Computed values

1. calcium metagermanate wollastonite (P-1): an optimally tuned hybrid (PBE-based, with a spin-orbit correction) computed optimally tuned hybrid-functional separation between the lowest direct gap and the fundamental gap 0.13 eV
2. InCd2LiS4 (I-42m), (102) face: r2SCAN meta-GGA surface energy 0.54 J m⁻²
3. Mg3NiO4 (Pm-3m), (100) surface: band alignment (HSE06, as a correction to r²SCAN+U) (remark: from the mean of two faces 0.4 eV apart) barrier height for electron injection from GaAs (HSE06) 3.21 eV, HSE06 hole injection barrier from GaAs 0.52 eV, minimum carrier injection barrier from GaAs at the lowest-energy surface in HSE06 0.52 eV
4. In6Cu6Na (Immm), (010) face: r2SCAN meta-GGA surface energy 0.71 J m⁻²
5. MoSmO4F (P21/c): HSE06 hybrid DFT (remark: 4f levels left out) computed minimum direct band gap 5.60 eV
6. Sc2BaSi3O10 (P21/m), neutral Vac_O: r2SCAN meta-GGA change in total supercell magnetisation on introducing a vacancy 0.00 μ_B
7. GeTe2 (I-42d): HSE06 with spin-orbit coupling where it matters, at 300 K m*_DOS,h (HSE06) 0.40 m0
8. La3GaO6 (Cmc21): r2SCAN meta-GGA volume per atom 15.8 A^3/atom
9. AgInTeS (I212121): r²SCAN+rVV10 volume per atom 28.4 A^3/atom
10. pyrochlore thallium iridate: r2SCAN meta-GGA formation energy -0.92 eV/atom
11. Cd8Ag4Rb (I4/mmm), (100) face: r2SCAN meta-GGA r2SCAN-calculated hydrogen adsorption energy ΔE_H 0.052 eV, *CO adsorption energy ΔE from r2SCAN -0.19 eV, atomic hydrogen adsorption energy minus CO adsorption energy from the r²SCAN meta-GGA 0.24 eV
12. GaBe2Hf2 (P4/mbm), (210) face: r2SCAN meta-GGA work function 4.64 eV
13. BiGaO4 (P2/c): r2SCAN meta-GGA computed E_gap 0.20 eV
14. AlSr3SbO7 (I4mm): HSE06 with spin-orbit coupling where it matters, over all directions me* 0.56 m0
15. wurtzite silicon carbide, Ti_Si: the study of a defect (r²SCAN, against HSE06's band edges) ΔHf of the defect at EF = E_VBM + Eg/2 in its most favorable growth limit 2.31 eV
16. Ni2SiO4 (Fd-3m): r²SCAN+U+rVV10 maximum local magnetic moment 1.70 μ_B, magnetic polarization J 0.00 T, E(lowest non-FM order) − E(FM) -2 meV per magnetic atom [experiment: Ni2SiO4 (Pnma): ordered moment = 2.08 μB (for Ni, the larger of two sites' moments, at 2 K, by neutron diffraction, on a powder)]
17. FeNi8 (I4/mmm): r2SCAN meta-GGA maximum local magnetic moment 3.11 μ_B, magnetic polarization J 1.05 T, abs(P(EF)) 58 %, E(lowest non-FM order) − E(FM) 57 meV per magnetic atom
18. Sn6PdSr2 (Cmce), (101) face: r2SCAN meta-GGA surface energy 0.71 J m⁻²
19. SrPH (R3m), start: r²SCAN: GW (G₀W₀@r²SCAN) computed E_gap 2.14 eV
20. CaBi7Ti6O24H (P1), spin-restricted: r2SCAN meta-GGA formation energy -2.36 eV/atom
21. Pd2BiTe2 (P63/mmc), (0001) face: r2SCAN meta-GGA work function 5.03 eV
22. Tl6MgCl8 (Fm-3m): the Bethe-Salpeter equation (on r²SCAN's bands) BSE-calculated electron–hole binding energy of the lowest-lying spin-singlet exciton 0.316 eV, energy offset ΔE of the lowest optically bright exciton from the lowest singlet state 0.000 meV, energy difference ΔE between the first non-dark singlet state and the lowest singlet state 0.000 meV, total oscillator strength of the lowest bright exciton 0.57 per nm³, f_osc (first bright exciton, optimal polarization) 0.6 per nm³
23. Ge2Te3 (R-3m): r²SCAN+rVV10 exfoliation energy (E_exf) 24.4 meV/Å^2, exfoliation energy per unit area without the van der Waals term 6.16 meV/Å^2
24. CuHfGe (Pnma), (010) face: learned potential, on a structure that it relaxed and DFT didn't adsorption energy of CO predicted by a machine-learned interatomic potential on its own optimized structure, with no DFT optimization -1.76 eV
25. UCo2Ge2 (I4/mmm): r2SCAN meta-GGA mass density 10.39 g cm⁻³, signed distance to the hull of all other phases (positive above) -89 meV per atom, atomization energy per atom 4.94 eV/atom, D(EF) 0.49 per eV per atom
26. Bi3O2Se3 (I4/mmm): HSE06 hybrid DFT computed minimum direct band gap 0.91 eV, computed Eg^SOC 0.38 eV
27. Ti3Ge (I-4): a calculation of the electrons' pair interaction (RPA screening on LDA's bands) dimensionless screened Coulomb repulsion μ 0.38
28. α-tellurium dioxide (P41212), Zn_Te: r²SCAN, against HSE06's band edges acceptor ionization energy ΔEA from the valence band edge 1.10 eV, distance of the deepest charge transition level from the closer band edge 1.10 eV, peak emission energy Eem of the defect 2.09 eV, classical barrier for nonradiative carrier capture 1.02 eV
29. chromium tantalate (I41md): r2SCAN meta-GGA shear modulus of elasticity 115 GPa, elastic modulus (E) 296 GPa [experiment: CrTaO4 (alloy, P42/mnm): shear modulus = 107 GPa, Young's modulus = 268 GPa]
30. RuCa2Si2 (C2/m), (20-1) face: r2SCAN meta-GGA work function 2.40 eV
31. Mg7Zn16BeS24 (Pm): r²SCANh computed E_gap 3.92 eV
32. Mn2ErO5 (Pbam): r2SCAN meta-GGA (remark: 4f moments left out) maximum local magnetic moment 3.14 μ_B, magnetic polarization J 0.00 T, E(lowest non-FM order) − E(FM) -33 meV per magnetic atom [experiment: Mn2ErO5 (phase not stated): ordered moment = 6.9 μB (for Er, 1.5 K, sinusoidal order, neutron diffraction)]